Computed values

rhombohedral Zr9Sn4N6 (#166) | r²SCAN | ΔEf: -1.36 eV atom⁻¹
tetragonal Ca5Mg4(AsO4)6 (#98), ion: Mn2+, site: Mg | a hybrid's calculation of manganese's light (HSE06 ΔSCF on r2SCAN+U's structure, scaled to measurement) | Mn²⁺ emission energy: 1.82 eV
hexagonal ScBeAlSiC3 (#186) | HSE | theoretical band-gap energy: 0.67 eV
monoclinic NiSi3 (#11), (11-3) surface, nonmagnetic calculation | r2SCAN+rVV10 | surface energy: 1.25 J/m2
KNaPbPt2Ir4B7N7Te12 (P3) | r2SCAN+rVV10 | ρ_calc: 6.90 g cm⁻³ | signed distance to the hull of all other phases (positive above): 93 meV/atom | cohesive energy: 5.22 eV atom⁻¹
monoclinic CsMnSe2 (#15) | r2SCAN+rVV10 | elongation of the crystal's equilibrium form: 2.87 | equilibrium morphology flatness: 1.1 | percentage area of the main crystallographic form in the equilibrium habit: 37 % | ⟨γ⟩_Wulff: 0.26 J/m2 | energy of formation for a particle 5 nanometres in size: -0.998 eV atom⁻¹ | sphericity of the Wulff shape: 0.80
hexagonal ScHfRe3Al (#186) | r²SCAN | compression modulus: 213 GPa
monoclinic MnFe3PTe2Cl2 (#7) | r²SCAN (remark: the magnetic order is undecided) | total magnetic moment per atom: 0.00 μB per atom
cubic Ce15BiO32 (#229) | r²SCAN (remark: the magnetic order is undecided) | largest atomic magnetic moment: 0.12 Bohr magnetons | magnetization: 0.02 T
trigonal LiLu3Cu2S6 (#157) | r²SCAN | total magnetic moment per atom: 0.00 μB per atom
tetragonal Ba2La5As3S4 (#139) | r²SCAN | compression modulus: 64 GPa
rhombohedral Ac2Pd6Si (#166), (10-11) surface | r²SCAN | surface energy: 0.98 J/m2
tetragonal Ni8Al2Si (#123), (101) surface | r²SCAN | work function Φ: 4.44 eV
tetragonal ordered In0.5Ga0.5As (#112) | r²SCAN | ρ_calc: 5.45 g cm⁻³ | signed distance to the hull of all other phases (positive above): 17 meV/atom | cohesive energy: 3.14 eV atom⁻¹
In12Ga11Si2P23 (Cm) | r2SCANh | ΔEf: -0.40 eV atom⁻¹
YB3O6 (C2/c) | r2SCAN+rVV10 | ρ_calc: 3.81 g cm⁻³ | signed distance to the hull of all other phases (positive above): 6 meV/atom | cohesive energy: 7.05 eV atom⁻¹
trigonal Mg2Sn5Te8 (#164), (10-10) surface | r²SCAN | surface energy: 0.19 J/m2
alpha-TiO, compare: structure | LDA | LDA equilibrium volume: 10.15 Å3/atom | E_f (LDA): -2.915 eV atom⁻¹ | highest LDA on-site magnetic moment: 0.00 Bohr magnetons [expt.: volume 10.80 Å³/atom (diffraction), formation enthalpy -542.7 kJ/mol (monoclinic, 298 K)]
PtGaSe (P213), (100) surface | r²SCAN | r2SCAN E_ads(H2O, molecular): -0.53 eV
NiAs-type VTe, ion: H, by: interstitial, charge: 0, directions: 1 | a learned potential (on structures that it relaxed and DFT didn't) | MLIP Em(H_i) for the lowest-barrier path in a neutral cell: 0.46 eV
RhIrP (Pnma), (100) surface | r²SCAN | work function Φ: 5.02 eV
cubic PtTlPb (#216), (211) surface | r2SCAN+rVV10 | surface energy: 0.84 J/m2
rhombohedral CoAlO2 (#166) | r²SCAN | ρ_calc: 4.94 g cm⁻³ | cohesive energy: 5.67 eV atom⁻¹ | DOS at EF: 0.19 per eV per atom
tetragonal ThGeO4 (#88), (001) surface, against: GaAs | r²SCAN | depth of the valence band maximum below the vacuum level in semilocal DFT: 7.39 eV | electron affinity at the semilocal level: 2.46 eV